Calculated properties

Formula	Space group	System	Theory	Remark	Result	experiment
LaAsO4 (lanthanum arsenate)	I41/amd	-1% biaxial strain in the (001) plane	HSEsol	-	calculated E_g (direct) 6.026 eV	-
Pd3PtP	C2/m	-	optB86b-vdW	-	near-Fermi-level density of states (DOS, window half-width ≈ 0.2 eV) 0.445 states/eV per atom	-
In3PAs2	P4/mmm	-	MACE-MPA-0 (machine-learned potential)	-	cell volume per atom 23 A^3/atom	-
Ba2Au5BiSb2	P-4m2	-	DFT-r2SCAN	-	near-Fermi-level density of states (DOS, window half-width ≈ 0.2 eV) 0.379 states/eV per atom	-
β-quartz GeO2	P6222	-	rev-vdW-DF2	-	cell volume per atom 17 A^3/atom	GeO2 (P42/mnm): volume = 9.26 Å³/atom (diffraction)
ordered MoZrS2.5Te1.5	P3m1	on the lattice of Mo2W2S5Te3	DFT-PBEsol	-	magnetization M 0.0 μ_B/atom	-
WInN3	Pmc21	+3% biaxial strain in the (001) plane	AK13	-	median photon energy hν for optical transitions 4.074 eV	-
ordered Ge0.6Sn0.4Se0.2Te0.8	Imm2	+2% biaxial strain in the (001) plane	SevenNet-l3i5 (machine-learned potential)	-	cell volume per atom 30 A^3/atom	-
Pt3MnO6	Cmmm	-	DFT-HSE06	not the ground state	formation energy -0.9 eV/atom	-
In4Pd5Ni	C2/m	-	PET-OMat-S (machine-learned potential)	without LO-TO splitting	maximum zone-center phonon frequency (no LO-TO splitting) 209 cm⁻¹	-
SnNa6S4	P63mc	-	PET-OMat-S (machine-learned potential)	-	lowest zone-center optical phonon frequency (negative if imaginary) -27.96 cm⁻¹	-
Ni4VHfSi4	Cmmm	-	PBEsol+SOC	-	near-Fermi-level density of states (DOS, window half-width ≈ 0.2 eV) 0.682 states/eV per atom	-